formula	symmetry	case	theory	volume [Å³/atom]	expt.
brucite-type Cd(OH)₂	-	-	r2SCAN+rVV10	9.7	Cd(OH)2 (Cm): volume 9.85 Å³/atom (diffraction)
CaTlBi	F-43m	-	DFT (r2SCAN)	34.6	-
Sr₂NiH₆	I4/mmm	-	DFT (r2SCAN)	11.4	-
Th₂Zr₃B₁₀	P6/mmm	-	DFT (r2SCAN)	11.5	-
FeGeO₃	P1̄	-	DFT (r2SCAN)	10.1	FeGeO3 (C2/c): volume 11.36 Å³/atom (diffraction)
Nb₄C₂SCl₂	R3m	-	r2SCAN+rVV10	15.4	-
WMoS4	P-6m2	-	r2SCAN+D4	18.2	-
SrPt2Cd3	P6/mmm	no spin	DFT (r2SCAN)	22.0	-
PbNbSe₂	P6₃/mmc	-	r2SCAN+rVV10	24.2	-
Cd(OH)Br	P6₃mc	-	r2SCAN+rVV10	16.0	-
LiGaO2	Fd-3m	-	DFT (r2SCAN)	8.8	LiGaO2 (Pna21): volume 10.75 Å³/atom (diffraction)
antifluorite Be₂C	-	-	DFT (r2SCAN)	6.8	volume 6.77 Å³/atom (diffraction)